With HISS+SOC, we obtain for C24H15PF6O8S8 (P-1) a computed VBM–CBM gap of 0.2 eV.
With DFT-r2SCAN, we obtain for Ru5Pt2Si2Ge2 (P3m1) (at 20 GPa) a DOS within ~0.4 eV of EF of 0.548 states/eV per atom.
With DFT-PBEsol, we obtain for B2 PdAl (Pm-3m, cubic) ((001) biaxial strain, ε = +1.6%) a DOS within ~0.2 eV of EF of 0.320 states/eV per atom and a mean carrier speed at the Fermi energy of 10.35 10⁵ m/s.
Calculations on In4GaP3As2 (Cm) with DFT-PBEsol (remark: doubtful: the gap is so narrow that the bands may be inverted) yield a conduction-band effective mass of 0.02 m₀.
Calculations on orthorhombic V4CdO10 (Amm2, orthorhombic) (uniaxially strained by +1.5% along [001]) with DFT-r2SCAN yield a DOS within ~0.4 eV of EF of 0.207 states/eV per atom, a spin polarization near EF of 87.79 %, a maximum local spin moment of 0.700 μ_B, an elastic strain energy of 0.520 meV atom⁻¹ and a σ_uniaxial (tensile > 0) of 0.806 GPa.
Calculations on tetragonal Pt5CuP (P4/mmm, tetragonal) with DFT-PBEsol yield a volume of 15 A^3/atom.
Calculations on tetragonal SrMg2Ir4Si4 (I-42m, tetragonal) (2.5 GPa) with DFT-PBEsol yield a volume of 17 A^3/atom.
Calculations on trigonal In2Al6Sb5As3 (P3m1, trigonal) with PET-OMAD-S (machine-learned potential) yield a formation energy from the elements of -0.2 eV/atom.
Calculations on CrTi5MoN7 (R3m) with BEEF-vdW yield a DOS within ~0.4 eV of EF of 0.458 states/eV per atom, a spin polarization near EF of -0.09 % and a maximum local spin moment of 2.273 μ_B.
With EAM (force field), we obtain for trigonal Fe3Co4Pt3 (P3m1, trigonal) a volume of 12 A^3/atom.
Calculations on trigonal Co2Ga2Se5 (P-3m1, trigonal) (4.5 GPa) with optB88-vdW yield a spin polarization near EF of 54.93 % and a maximum local spin moment of 0.959 μ_B.
Calculations on tetragonal HfTa2Zn3 (P4/mmm, tetragonal) with HSEsol yield a DOS within ~0.2 eV of EF of 0.373 states/eV per atom.
Calculations on monoclinic In2ScAlO6 (C2/m, monoclinic) with DFT-PBEsol (remark: without LO-TO splitting) yield a top zone-centre optical mode of 692 cm-1.
With DFT-HSE06, we obtain for GaBAs2 (Pmc21) a computed minimum direct band gap of 1.121 eV.
With DFT-r2SCAN, we obtain for tetragonal Sr2HfO4 (I4/mmm, tetragonal) (15 GPa) a shear modulus (VRH average) of 92.34 GPa, a VRH Young's modulus of 240.0 GPa, an elastic stiffness constant C11 of 409.5 GPa, an elastic stiffness constant C12 of 82.85 GPa and an elastic stiffness constant C13 of 112.4 GPa.
Experimentally, C5FeO5 (C2/c) has a = 11.71, b = 6.8, c = 9.28 Å (X-ray diffraction, on the paper's own axes). With HSE06+D3, we obtain for monoclinic C5FeO5 (C2/c, monoclinic) (1.5 GPa) a lattice constant a of 11.32 Å, a unit-cell edge length b of 6.510 Å, a lattice parameter c of 8.924 Å, a mass density of 2.085 g/cm³, an average nearest-neighbor distance of 1.201 Å and a shortest C nearest-neighbour distance of 1.140 Å.
Calculations on hexagonal HfMoSi (P-62m, hexagonal) with DFT-r2SCAN yield a volume of 16 A^3/atom.
Calculations on CdI2-type HfTe2 with rev-vdW-DF2 yield a volume of 30 A^3/atom.
Calculations on CdHg3Te4 (I-42m) (+2% biaxial strain in the (100) plane) with DFT-HSE06 yield a computed minimum direct band gap of 0.156 eV, an elastic strain energy of 4.271 meV atom⁻¹ and a mean biaxial stress (tension positive) of 0.886 GPa.
Calculations on orthorhombic Hf3Zr3Ta2N2 (Fmmm, orthorhombic) with PET-OMAD-S (machine-learned potential) (remark: without LO-TO splitting) yield a top zone-centre optical mode of 587 cm-1.
With PBEsol+DMFT, we obtain for monoclinic NiPt (P2/m, monoclinic) (uniaxially strained by +1% along [001]) a maximum long-time d-shell magnetic moment in the paramagnetic phase of 0.392 μ_B, a max. instantaneous d moment of 1.065 μ_B and a ratio of the quasiparticle effective mass to the band mass of 1.735.
Calculations on orthorhombic CaPbSn2O6 (Pmm2, orthorhombic) with DFT (LDA) (remark: doubtful: it includes the strain energy of another functional's geometry) yield a formation energy from the elements of -2.0 eV/atom.
As measured, Ba2FeF6 (I4/mmm) has an ordered moment of 3.46 μB (for Fe, 4.2 K). Calculations on Ba2FeF6 (I4/mmm) with DFT-PBEsol yield a DOS within ~0.2 eV of EF of 0.507 states/eV per atom, a spin polarization near EF of -100 % and a maximum local spin moment of 3.626 μ_B.
With N12, we obtain for orthorhombic Ag2CuInS4 (Aem2, orthorhombic) a DOS within ~0.4 eV of EF of 0.674 states/eV per atom.
With DFT-PBEsol, we obtain for rhombohedral SrCa2Al4O9 (R32, rhombohedral) a formation energy from the elements of -3.0 eV/atom.
When KSb (P21/c) is measured, the volume is 37.95 Å³/atom (diffraction). With DFT-PBEsol, we obtain for monoclinic KSb (P21/c, monoclinic) a volume of 37 A^3/atom.
With DFT-r2SCAN, we obtain for tetragonal SrCu2O2 (I41/amd, tetragonal) (uniaxially strained by +1.5% along [110]) a volume of 15 A^3/atom.
Calculations on hexagonal TiPdGe (P-6m2, hexagonal) with SevenNet-0 (machine-learned potential) (remark: without LO-TO splitting) yield a top zone-centre optical mode of 193 cm-1.
With vdW-DF-cx, we obtain for trigonal KTlZn2P2 (P-3m1, trigonal) a hole effective mass mh* harmonically averaged over directions of 0.346 m₀.
Calculations on hexagonal TiPt3SiGe (P-6m2, hexagonal) with optB88-vdW (remark: doubtful: the smearing may have much effect on the result) yield a DOS within ~0.2 eV of EF of 0.682 states/eV per atom and a maximum local spin moment of 0.000 μ_B.
With DFT (LDA), we obtain for tetragonal RuNi2Pt2Pd (P4/mmm, tetragonal) ((001) biaxial strain, ε = -1%) a DOS within ~0.2 eV of EF of 1.579 states/eV per atom, a spin polarization near EF of -29.29 % and a maximum local spin moment of 0.439 μ_B.
With DFT-r2SCAN, we obtain for rhombohedral Cd2InSbO6 (R3, rhombohedral) (uniaxially strained by +2.25% along [0001]) a volume of 13 A^3/atom.